First-principles data

At the MACE-MPA-0 (machine-learned potential) level, MgYTeSe (space group Cm) shows a volume of 25.4 Å³/atom. According to DFT (LDA), ordered Cd<sub>0.8</sub>Mg<sub>0.2</sub>S (space group I-4m2) has a volume of 24.0 Å³/atom. According to AM05, KZrAsO<sub>5</sub> (space group C2/c) has a volume of 14.7 Å³/atom. According to revTPSS, ScCo<sub>3</sub>B<sub>2</sub> (space group P6/mmm) has a volume of 10.0 Å³/atom. Experimentally, ScCo3B2 (P6/mmm) has a volume of 10.23 Å³/atom (diffraction). According to r2SCAN50, Ga<sub>5</sub>AlAs<sub>2</sub>Sb<sub>4</sub> (space group P3m1) has a volume of 26.0 Å³/atom. At the DFT-r2SCAN level, PtPdAgMg (space group Pmmm) shows a volume of 15.8 Å³/atom. At the DFT-PBEsol level, In<sub>5</sub>N<sub>2</sub>P<sub>2</sub>As (space group R3m) shows a volume of 21.6 Å³/atom. According to DFT-r2SCAN, ScGa<sub>2</sub> (space group Cmcm) has a volume of 18.3 Å³/atom. In the lab, ScGa2 (Imma) shows a volume of 18.06 Å³/atom (diffraction). At the DFT-PBEsol level, Ca<sub>6</sub>S<sub>5</sub>Se (space group C2/m) (at 2 GPa) shows a volume of 22.1 Å³/atom. At the DFT-r2SCAN level, HfGaAs (space group P4/nmm) shows a volume of 18.7 Å³/atom. According to DFT-r2SCAN, fcc Ir (space group Fm-3m) (-2.25% uniaxial strain along [111]) has a volume of 14.0 Å³/atom. Experimentally, unstrained Ir (Fm-3m) has a volume of 14.15 Å³/atom (diffraction). According to DFT-r2SCAN, Al<sub>2</sub>B<sub>3</sub>N<sub>5</sub> (space group R3m) has a volume of 7.7 Å³/atom. According to DFT-PBEsol, InB<sub>3</sub>As<sub>4</sub> (space group P-4m2) has a volume of 16.5 Å³/atom. At the DFT-r2SCAN level, CaMg<sub>3</sub> (space group P6<sub>3</sub>/mmc) shows a volume of 26.8 Å³/atom. According to MACE-MPA-0 (machine-learned potential), Sr2Au3Ge (space group R-3m) (+0.75% biaxial strain in the (0001) plane) has a volume of 23.6 Å³/atom. At the GFN1-xTB (tight binding) level, 3R-molybdenum(IV) selenide (+1% uniaxial strain along [1-100]) shows a volume of 20.3 Å³/atom.